First-principles data

Measurements on BN (P63/mmc) find a band gap of 6.4 eV (hexagonal, approximate). Calculations on BN (P63/mmc) with an optimally tuned hybrid yield a calculated band gap of 6.2 eV.
With r2SCAN+D4, we obtain for bismuth telluroiodide (P3m1) a barrier to sliding of 1.44 meV/Å².
Calculations on CoAl3 (Cmcm) (without spin polarization) with DFT (r2SCAN) yield a density of 4.29 g/cm³, a cohesive energy of 4.20 eV/atom and a states at Fermi level of 0.298 per eV per atom.
Experimentally, MoSe2 (P63/mmc) has a bulk modulus of 45.7 GPa (2H, high-pressure X-ray diffraction). With DFT (r2SCAN), we obtain for 2H-molybdenum diselenide (P6_3/mmc) a bulk modulus of 35 GPa.
Calculations on MgBeTe2 (Pna2_1) with DFT (r2SCAN) yield a density of 4.31 g/cm³, an energy above competing phases of 37 meV/atom and a cohesive energy of 3.24 eV/atom.
Calculations on CaBeO2 (P3_121) with hybrid DFT (HSE06) yield a calculated least direct gap of 7.08 eV.
Calculations on LiSr2TaO5 (Imma) with HSEsol yield a calculated least direct gap of 2.36 eV, a density of 6.21 g/cm³ and an energy above competing phases of 91 meV/atom.
Calculations on Ba5PtAuAl18 (P-1) with DFT (r2SCAN) yield a density of 4.48 g/cm³, an energy above competing phases of 16 meV/atom, a cohesive energy of 3.76 eV/atom and a states at Fermi level of 0.35 per eV per atom.
With derived from a search for surface states (r2SCAN), we obtain for indium disilicate (P2_1/c) a share of the crystal's semilocal gap that the face keeps of 83 %.
Calculations on MnRh2Ir2Ga3 (F-43m) with DFT (r2SCAN) yield a formation energy of -0.6 eV per atom.
With hybrid DFT (HSE06), we obtain for Sr4AcAsSe4 (P4/nmm) a calculated least direct gap of 0.69 eV and a calculated band gap with spin-orbit coupling of 0.49 eV.
When TaSe2 (P-6m2) is measured, the density is 8.665 g/cm³ (4Ha). With r2SCAN+rVV10, we obtain for 4H(a)-tantalum diselenide a density of 8.42 g/cm³, an energy above competing phases of -68 meV/atom and a states at Fermi level of 0.45 per eV per atom.
Calculations on Na4LiF5 (I4/m) (face: (0 0 1)) with a learned potential, on slabs that it relaxed and DFT didn't yield a mean surface energy of the equilibrium shape, from slabs that a learned potential relaxed and DFT didn't of 0.34 J/m², a share of the equilibrium shape on its main form of face, from slabs that a learned potential relaxed and DFT didn't of 66 %, a flatness of the equilibrium shape, from slabs that a learned potential relaxed and DFT didn't of 1.02, an elongation of the equilibrium shape, from slabs that a learned potential relaxed and DFT didn't of 1, a sphericity of the equilibrium shape, from slabs that a learned potential relaxed and DFT didn't of 0.81 and a share of the equilibrium shape on {001}, from slabs that a learned potential relaxed and DFT didn't of 34 %.
With DFT (r2SCAN), we obtain for the (110) surface plane of Sr3SbBr3 (Pm-3m) a surface energy of 0.4 J/m².
Calculations on CsCuTiSeS2 (C222_1) with r2SCAN+rVV10 yield a magnetic moment of 0.0 μB per atom.
With DFT (r2SCAN), we obtain for CsPt4Si4 (I4/m) a formation energy of -0.6 eV per atom.